Computed values

Q: What does r²SCAN+D3(BJ) give for N (C2/m) (at 1.5 GPa)?
A: The volume is 16.3 Å³/atom.

Q: What does r²SCAN+D3(BJ) give for C2H6Cl5TaTe (Cmc21)?
A: The volume is 17.5 Å³/atom.
As measured, C2H6Cl5TaTe (Cmc21) has a volume of 17.25 Å³/atom (100 K, diffraction).

Q: What does Stillinger-Weber (force field) give for Cd5S3Se3Zn (P3m1) (-2.25% biaxial strain in the (10-10) plane)?
A: The volume is 24.5 Å³/atom.

Task: estimate the MACE-MPA-0 (machine-learned potential) result for TaZn3 (I4/mmm).
Answer: volume 15.4 Å³/atom

Q: What does BEEF-vdW give for BiKO6Sn2 (R3)?
A: The volume is 14.3 Å³/atom.

Q: What does r2SCAN meta-GGA give for Lu2Pt3PdGa2 (P3m1)?
A: The volume is 18.0 Å³/atom.

Task: estimate the r2SCAN meta-GGA result for NiPdSi (P4/nmm).
Answer: volume 12.6 Å³/atom

Task: estimate the HSE06+D3 result for Bi3SbSe2Te4 (Pm) (-2% biaxial strain in the (010) plane).
Answer: volume 31.1 Å³/atom

Q: What does HSE06 hybrid DFT give for A15 Nb3Sn (Pm-3n) (-3% biaxial strain in the (110) plane)?
A: The volume is 18.0 Å³/atom.
Experiment gives unstrained Nb3Sn (Pm-3n) a volume of 18.64 Å³/atom (diffraction).

Q: What does GGA-PBEsol give for Ta4RhSi (I422)?
A: The volume is 16.3 Å³/atom.

Q: What does PET-MAD-S 1.6 (machine-learned potential) give for AlRhRuTi (F-43m) (-1.2% biaxial strain in the (110) plane)?
A: The volume is 13.7 Å³/atom.

Task: estimate the GGA-PBEsol result for Al4CuIrNi2 (R-3m).
Answer: volume 12.5 Å³/atom